DFT results

With DFT (PBEsol), we obtain for Ni4AuCuSn2 (R-3m) a D(E) averaged from about 0.2 eV below to about 0.2 eV above E$_{F}$ of 0.511 states/eV per atom. With WC, we obtain for BaCs$_{2}$HfS$_{4}$ (No. 164) a D(E) averaged from about 0.2 eV below to about 0.2 eV above E$_{F}$ of 0.838 states/eV per atom. Calculations on cubic barium lead oxide with DFT (LDA) yield a longitudinal wave speed c$_{L}$ in a polycrystal of 5.143 km s⁻¹, a polycrystalline transverse sound velocity of 2.912 km s⁻¹ and a θ$_{D}$ from the mean sound velocity of 387.7 K. Experiment gives BaPbO3 (phase not stated) a Debye temperature of 166 K (oxygen-deficient, n-type). With DFT (LDA), we obtain for Mo$_{2}$SSe$_{3}$ (No. 44) (ε$_{biax}$ = +2% in the (010) plane) a m$_{h}$* (harmonic average over directions) of 0.715 mₑ, a strain energy E$_{s}$ of 11.46 meV per atom and a half-trace of the in-plane stress tensor (compression negative) of 4.649 GPa. Calculations on CdHgS$_{2}$ (No. 156) with hybrid DFT (HSE06) yield a calculated minimum direct energy gap of 1.167 eV. With MACE-MPA-0 (machine-learned potential), we obtain for Cu2ZnSnO4 (I-4) a V/N of 13.2 Å^3/atom. Calculations on B$_{3}$In$_{2}$P$_{5}$ (No. 44) with r2SCAN+rVV10 (remark: doubtful: it includes the strain energy of another functional's geometry) yield a ΔH$_{f}$ of -0.11 eV per atom. With DFT (PBE), we obtain for GeSi$_{2}$ (No. 156) an a of 3.919 Å, a c-axis lattice parameter of 19.42 Å, a ρ of 3.312 g/cm^3 and a mean distance to the closest neighbouring atom of 2.399 Å. With DFT (PBE), we obtain for CdTe$_{2}$Zn (No. 160) (ε$_{biax}$ = +1% in the (0001) plane) an a of 4.562 Å, a c-axis lattice parameter of 22.13 Å, a ρ of 5.409 g/cm^3, a mean distance to the closest neighbouring atom of 2.734 Å, a shortest Zn–X distance (X in the first shell) of 2.675 Å and a longest Zn bond length in the first coordination shell of 2.752 Å. With PET-OMat-S (machine-learned potential), we obtain for CoGe$_{4}$Ni (No. 166) a lowest optical phonon frequency at Γ (imaginary shown as negative) of 74.42 cm-1. Calculations on Pb2AlNbO6 (P4/mmm) with DFT (PBEsol) (remark: doubtful: it includes the strain energy of another functional's geometry) yield a ΔH$_{f}$ of -2.19 eV per atom. With DFT (r2SCAN), we obtain for NiPt (No. 59) a D(E) averaged from about 0.2 eV below to about 0.2 eV above E$_{F}$ of 1.099 states/eV per atom, a spin polarization P close to the Fermi level of -72.44 % and a highest spin magnetic moment among all atomic sites of 0.894 Bohr magnetons. Measurements on Ni0.5Pt0.5 (alloy, Fm-3m) find an ordered moment of 0.28 μB (for Ni, magnetic diffuse neutron scattering). Calculations on ReSnS3Se (P3m1) with DFT (PBEsol) yield a D(E) averaged from about 0.2 eV below to about 0.2 eV above E$_{F}$ of 0.467 states/eV per atom, a spin polarization P close to the Fermi level of 62.02 % and a highest spin magnetic moment among all atomic sites of 0.713 Bohr magnetons. With DFT (LDA), we obtain for BaCuO$_{4}$Pb (No. 107) a D(E) averaged from about 0.2 eV below to about 0.2 eV above E$_{F}$ of 0.395 states/eV per atom. Calculations on Cd2Zn2S3Se (P3m1) (+2.4% uniaxial strain along [1-100]) with PBE+D3 yield a m$_{h}$* (harmonic average over directions) of 0.374 mₑ. With DFT (PBE), we obtain for TiV2Si2C5 (R3m) (on the lattice of TiMo2Si2C5) a D(E) averaged from about 0.2 eV below to about 0.2 eV above E$_{F}$ of 0.485 states/eV per atom, a spin polarization P close to the Fermi level of 12.85 % and a highest spin magnetic moment among all atomic sites of 0.214 Bohr magnetons. With DFT (PBE), we obtain for BP$_{2}$Sb (No. 160) a V/N of 19.4 Å^3/atom. With DFT (LDA), we obtain for HfSi$_{4}$Ti$_{2}$W (No. 6) a D(E) averaged from about 0.2 eV below to about 0.2 eV above E$_{F}$ of 0.540 states/eV per atom. Calculations on NiPtSi$_{2}$ (No. 31) ((001)-plane biaxial strain: -3%, cell clamped out of plane) with DFT (PBE) yield a D(E) averaged from about 0.2 eV below to about 0.2 eV above E$_{F}$ of 0.270 states/eV per atom, a strain energy E$_{s}$ of 33.59 meV per atom and a half-trace of the in-plane stress tensor (compression negative) of -13.86 GPa. Calculations on F$_{8}$LaMn$_{2}$ (No. 121) with DFT (r2SCAN) yield a magnetic moment per atom of 0.82 μB per atom. Calculations on orthorhombic potassium tetrathioantimonate (ε$_{biax}$ = +1% in the (001) plane) with DFT (PBE) yield a calculated minimum direct energy gap of 2.176 eV. With PET-OMat-S (machine-learned potential), we obtain for titanium(II) oxide (No. 221) a bulk modulus B of 213 GPa. Calculations on CoPd2NiAl4 (I4mm) with DFT (PBEsol) yield a ρ of 7.055 g/cm^3, a mean distance to the closest neighbouring atom of 2.528 Å, an a of 4.139 Å, a c-axis lattice parameter of 12.05 Å and a ⟨d$_{NN}$⟩ (Pd site, 12-fold coordination) of 2.683 Å. Calculations on hexagonal FeGeNi with DFT (LDA) yield a magnetic moment per atom of 0.50 μB per atom.